Calculated properties

DFT-r2SCAN predicts that Li2NbO3 in Immm has a density ρ of 4.69 g/cm3, a decomposition energy ΔE$_{d}$ (compound minus competing phases) of 82 meV atom⁻¹, a cohesive energy (E$_{coh}$) of 5.56 eV atom⁻¹ and a density of states at the Fermi level of 0.22 per eV per atom.

r²SCAN, quasi-harmonic to first order gives SrRuO4 in I41/a an α$_{V}$/3 at 300 K (r2SCAN) of 8.9 ppm/°C, a r2SCAN average linear TEC in the range 300–1000 K of 9.9 ppm/°C, a r2SCAN Grüneisen parameter γ at 300 K of 0.84 and an isochoric temperature derivative of pressure at 300 K from r2SCAN of 1.88 MPa/K.

In the lab, PdS2 (Pbca) shows a formation enthalpy of -78.211 kJ/mol (298 K). rev-vdW-DF2 gives orthorhombic PdS$_{2}$ a heat of formation of -0.32 eV atom⁻¹.

r²SCAN+rVV10 predicts that orthorhombic BiSbSe$_{3}$ has a mean atomic volume of 28.3 A^3/atom.

As measured, MoSi2 (I4/mmm) has a work function of 4.73 eV. r²SCAN+rVV10 gives the (103) surface of alpha-MoSi2 in I4/mmm a vacuum work function of 4.65 eV.

DFT-r2SCAN predicts that cubic CaB$_{12}$ in Fm$\bar{3}$m has a heat of formation of -0.14 eV atom⁻¹.

Measurements on Fe4Cu3NdO12 (Im-3) find a volume of 9.92 Å³/atom (300 K, diffraction). r²SCAN+U gives quadruple perovskite Fe$_{4}$Cu$_{3}$NdO$_{12}$ a mean atomic volume of 10.1 A^3/atom.

DFT-r2SCAN gives the (10$\bar{1}$2) hexagonal Sc$_{4}$GeN$_{3}$ surface in P6$_{3}$/mmc a specific surface energy of 1.82 J/m2.

r²SCAN+rVV10 predicts that CuHo2KSe4 in Cmcm, no. 63 (remark: 4f moments left out) has a magnetization M of 0.00 μB/atom.

DFT-r2SCAN gives the (102) orthorhombic RhTbAs surface in Pnma a specific surface energy of 1.34 J/m2.

r²SCAN, against HSE06's band edges predicts that a carbon-on-nitrogen substitution (C$_{N}$) in rock salt AlN has an energy separation between the deepest defect level and the nearest band edge of 1.08 eV and an acceptor transition level of the dopant relative to the valence-band maximum of 1.08 eV.

r²SCAN+rVV10 gives La3Pt2Cu in Pnma a shear modulus G of 14 GPa and a Young's modulus (Y) of 39 GPa.